DFT-r2SCAN predicts that the neutral point defect V_Cr (4-fold site) in RbCrCl3 (P-1) (30-atom cell) (remark: not the ground state) has a net spin moment of the cell of 18 μB and a largest spin moment on one atom of 3.580 μB.
DFT-r2SCAN predicts that WRhNi2 (P4/mmm) has a lattice constant a of 3.685 Å, a lattice constant c of 3.695 Å, a density of 13.38 g/cm³, a mean distance to the nearest neighbour of 2.606 Å and a mean distance from W to its 12 nearest neighbours of 2.608 Å.
r2SCAN+rVV10 predicts that the point defect Ge_C in rhombohedral graphite (C) (1 in 64) has a lattice constant a of 2.470 Å, a lattice constant c of 10.40 Å, a mean distance from the doped site to its 3 nearest neighbours of 1.777 Å and a change in volume per atom of 5.564 %.
DFT-HSE06 predicts that Ni3AuSb8 (R-3) has a computed band gap of 0.00 eV.
r2SCAN+D3(BJ)-ATM predicts that a (11-20)-oriented CaIn2Ge2 surface (P-3m1) (6.6 Å film) has a work function of 4.34 eV.
HISS predicts that Y21Se12Cl2 (P-3) (far pair) (remark: doubtful: it includes the strain energy of another functional's geometry) has an interaction energy of the pair (negative for attraction) of 0.020 eV.
HISS predicts that the neutral point defect H_i in SrMgCu2Si2 (P-3m1) (24-atom cell) has a density of states within about 0.4 eV of the Fermi level of 0.289 states/eV per atom.
SOGGA gives alpha-NaVO3 (remark: doubtful: it includes the strain energy of another functional's geometry) an energy of formation of -2.28 eV per atom. Experiment gives NaVO3 (C2/c) a formation enthalpy of -1148 kJ/mol (298 K, Barin's thermochemical tables).
DFT-PBEsol gives the neutral point defect Al_i in Ag3Al5 (P2/m) (32-atom cell) a density of states within about 0.4 eV of the Fermi level of 0.297 states/eV per atom.
DFT-HSE06 gives the (100) surface of NbVO5 (P4/nmm) (13.5 Å film) a surface energy of 0.60 J/m².
HSE12 predicts that a (11-20)-oriented RhPtCu2 surface (R3m) (5.3 Å film) has a work function of 4.94 eV.
v2-sregTM predicts that a (11-20)-oriented Hf4GePN2 surface (P-6m2) (8.2 Å film) has a density of states within about 0.2 eV of the Fermi level of 0.490 states/eV per atom.
DFT-PBEsol predicts that KRb3Te2Br8I4 (Pm) has a volume of 37.1 Å³ per atom.
HISS predicts that the neutral point defect Ag_Cu in Pd3AgCu2 (P4/mmm) (24-atom cell) has a density of states within about 0.4 eV of the Fermi level of 0.228 states/eV per atom.
DFT-HSE06 gives the point defect Sb_Ta (site 2 of 2) in Ta2NbWS8 (P3m1) (1 in 6) a density of states within about 0.4 eV of the Fermi level of 0.399 states/eV per atom.
DFT-PBEsol predicts that the point defect Ge_Al in Fe2Al3Si (Fd-3m) (1 in 12) has a density of states within about 0.4 eV of the Fermi level of 0.590 states/eV per atom.
DFT-PBEsol predicts that Co3RuCu2Al6 (I4mm) has a volume of 12.2 Å³ per atom.
vdW-DF-cx predicts that MoOCl3 (C2) has a largest spin moment on one atom of 0.728 μB.
DFT-r2SCAN predicts that Rb2Sc2Bi2Se (I4/mmm) has a lattice constant a of 5.115 Å and a lattice constant c of 18.76 Å.
DFT-PBEsol predicts that the point defect Br_S in AgCu2TiS4 (I-42m) (1 in 16) has a substitution energy of -0.60 eV.
DFT-PBEsol gives the point defect Co_Ti in cubic perovskite SrTiO3 (1 in 8) a net spin moment of the cell of 1 μB and a largest spin moment on one atom of 0.677 μB.
DFT-PBEsol predicts that the point defect Sb_Te (5-fold site) in a sheet of ordered Sn0.5Ge0.5Te (1 in 18) (remark: doubtful) has a work function of 4.14 eV.
DFT-r2SCAN gives a (100)-oriented CaCO3-IIIb surface (8.7 Å film) an ionization potential of 5.93 eV.
OFR2 gives a slab cut parallel to the (0001) plane of Ta2WCo9 (about 12 Å thick ({111} on the underlying cubic axes), with Ir for the outermost Co) a density of states within about 0.2 eV of the Fermi level of 0.807 states/eV per atom.
DFT-r2SCAN predicts that As substituting for Se (site 3 of 7) in In2Ga6Se7S (P3m1) (1 in 21) (remark: doubtful: it includes the strain energy of another functional's geometry) has a substitution energy of 1.59 eV.
DFT-r2SCAN predicts that K3NbO2Se2 (Fmm2) has a volume of 29.7 Å³ per atom.
DFT-r2SCAN predicts that a (100)-oriented BaSrMgAs2 surface (Cmc2_1) (9.0 Å film) has a surface energy of 0.88 J/m².
r2SCAN+rVV10 gives the point defect Mg_Ag in Co3Ag (P-6m2) (1 in 9) a spin polarisation near the Fermi level of -68.31 %.
DFT-r2SCAN gives a slab cut parallel to the (100) plane of Al2BP3 (about 7 Å thick (on the ordered crystal's own axes), with Sb for the outermost P) a computed band gap of 0.39 eV.
PET-OMAD-S+D3(BJ) (machine-learned potential) gives a neutral As vacancy (next to 6 Nb) in TaNb7As3P5 (C2) (32-atom cell, from the pure elements) a defect formation energy of 4.10 eV.
r2SCAN+SOC predicts that the (001) surface of La3Pt3P2 (Cmcm) (7.7 Å film) has a computed band gap of 0.00 eV.
r2SCAN+SOC predicts that Y2Pd5Si2 (P4/mmm) has a density of states within about 0.4 eV of the Fermi level of 0.326 states/eV per atom.